Calculated properties

Sn4S3Se3Te2 [Pm] by MACE-MPA-0 (machine-learned potential) (remark: doubtful: it relaxed to a cell whose proportions differ from the given one's by over 8%) → mean atomic volume 29.6 A^3/atom
Ni<sub>2</sub>SbPS<sub>6</sub> [P31m, No. 157] by rev-vdW-DF2 → mean atomic volume 19.0 A^3/atom
LiGeTaO5 [C2/c] by PBEsol → mean atomic volume 12.6 A^3/atom; vs measured: volume 12.59 Å³/atom (diffraction)
ordered Hf<sub>0.5</sub>Zr<sub>0.25</sub>Ti<sub>0.25</sub>S<sub>0.5</sub>Se<sub>1.5</sub> [Cm, No. 8] by r2SCAN+D3(BJ) → mean atomic volume 23.8 A^3/atom